Calculated properties

Task: estimate the GGA-PBEsol result for Fe4RhCo3 in P4/mmm, no. 123 (at 6 GPa).
Answer: net magnetic moment μ 2.2 μB per atom

Q: What does GGA-PBE give for Sr2RuHfO6 in P4/mmm, no. 123 (at 8 GPa) (remark: doubtful)?
A: The DOS within ~0.2 eV of EF is 0.297 states/eV per atom, the spin polarisation near the Fermi level is -14.41 % and the maximum local spin moment is 1.275 μ_B.

Q: What does PET-MAD-S 1.6 (machine-learned potential) give for ordered Si0.5Ge0.125Sn0.375 in R3m, no. 160?
A: The G_VRH is 31.01 GPa, the isotropic Young's modulus in the Voigt–Reuss–Hill (VRH) scheme is 79.42 GPa, the single-crystal elastic constant C11 is 100.5 GPa, the single-crystal elastic constant C12 is 38.33 GPa, the single-crystal elastic constant C13 is 35.56 GPa and the single-crystal elastic constant C33 is 124.7 GPa.

Task: estimate the MACE-MPA-0 (machine-learned potential) result for Ni6InAs in P4/mmm, no. 123 (-0.5% biaxial strain in the (001) plane).
Answer: strain energy Es 0.412 meV/atom and average in-plane stress (σxx + σyy)/2 (tensile > 0) -1.078 GPa

Q: What does rev-vdW-DF2 give for ordered Sn0.5Ge0.5S0.5Se0.5 in Pmc21, no. 26 (-2% biaxial strain in the (001) plane)?
A: The unit-cell parameter a is 3.836 Å, the unit-cell parameter b is 4.405 Å, the lattice constant c is 11.10 Å, the ρ is 5.356 g cm⁻³, the mean nearest-neighbor separation is 2.569 Å and the minimum first-shell coordination distance d_min of Ge is 2.488 Å.

Task: estimate the HSE06@PBE result for AuSbF4 in Cmmm, no. 65.
Answer: calculated smallest direct gap 2.033 eV

Task: estimate the GGA-PBEsol result for Ag2CuSn in Pmn21.
Answer: maximum first-shell Sn–neighbour separation r_max 2.972 Å

Task: estimate the GGA-PBEsol result for Lu2GaAlO6 in R3 (remark: doubtful).
Answer: V/N 11 Å3/atom

Task: estimate the GGA-PBEsol result for a sheet of GeSe (-2% biaxial strain in its plane).
Answer: electron affinity 3.4 eV

Q: What does CHGNet 0.3.0 (machine-learned potential) give for La2FeAlO6 in P4/mmm, no. 123?
A: The V/N is 12 Å3/atom.

Q: What does GGA-PBEsol give for Fe2CoPt in P2/m (on the lattice of Fe2CoNi)?
A: The mean nearest-neighbor separation is 2.363 Å and the ⟨dNN⟩ (Pt site, 8-fold coordination) is 2.454 Å.

Task: estimate the revPBE result for ordered Mg0.25Cd0.75Te in P3m1, no. 156.
Answer: compression modulus 29 GPa

Task: estimate the GGA-PBEsol result for YSc2Ga2N5 in R-3m, no. 166.
Answer: electron effective mass m* 0.40 m_e

Task: estimate the GGA-PBEsol result for TiHf2NbO8 in Cmmm, no. 65 (+0.8% biaxial strain in the (001) plane).
Answer: maximum local spin moment 0.435 μ_B, strain energy Es 1.496 meV/atom and average in-plane stress (σxx + σyy)/2 (tensile > 0) 2.886 GPa

Q: What does GGA-PBEsol give for TeMoO6 in P4/mmm (at 7.5 GPa) (remark: doubtful)?
A: The DOS within ~0.2 eV of EF is 0.069 states/eV per atom.

Q: What does MACE-MPA-0 (machine-learned potential) give for rock-salt SnTe in Fm-3m?
A: The compression modulus is 38 GPa.
In experiments on SnTe (Fm-3m), the bulk modulus is 42 GPa (rock-salt).

Q: What does PET-OMat-S (machine-learned potential) give for ordered CuScS1.5Se0.5 in C2, no. 5?
A: The lowest zone-center optical phonon frequency (negative if imaginary) is 55.67 cm-1.

Q: What does PBE+D3 give for Al3AsSb2 in P3m1, no. 156 (-3% biaxial strain in the (10-10) plane) (remark: doubtful: the gap is so narrow that the bands may be inverted)?
A: The directional harmonic mean hole mass ⟨1/mh*⟩⁻¹ is 0.195 m_e.

Q: What does GGA-PBEsol give for D022 TaNi3?
A: The DOS within ~0.2 eV of EF is 0.370 states/eV per atom, the Fermi velocity averaged over the Fermi surface is 4.432 10⁵ m/s, the isotropically averaged Drude plasma energy is 4.303 eV, the intraband plasma frequency ωp (E ∥ ab) is 4.536 eV, the bare c-axis plasma frequency ωp,c is 3.793 eV and the bulk resistivity × MFP, directional mean is 13.23 10⁻¹⁶ Ω m².

Q: What does GGA-PBEsol give for a sheet of Sb4Se3Te3?
A: The VBM depth below vacuum is 5.2 eV.

Task: estimate the GGA-PBE result for ZrWN2O2 in Cm.
Answer: formation energy from the elements -1.7 eV/atom

Q: What does PBE+U give for EuHo2O4 in Pnma, no. 62?
A: The unit-cell parameter a is 10.11 Å, the unit-cell parameter b is 3.410 Å and the lattice constant c is 11.94 Å.
In the lab, EuHo2O4 (Pnma) shows a = 10.048 Å (powder X-ray diffraction, on the paper's own axes).

Q: What does revPBE give for an atomically thin sheet of V2O5 (-0.75% biaxial strain in its plane)?
A: The electron affinity is 6.9 eV.

Task: estimate the PET-OMAD-S (machine-learned potential) result for CuGaS2 in P3m1 (+2% biaxial strain in the (10-10) plane).
Answer: V/N 19 Å3/atom
In experiments on unstrained CuGaS2 (I-42d), the volume is 18.75 Å³/atom (diffraction).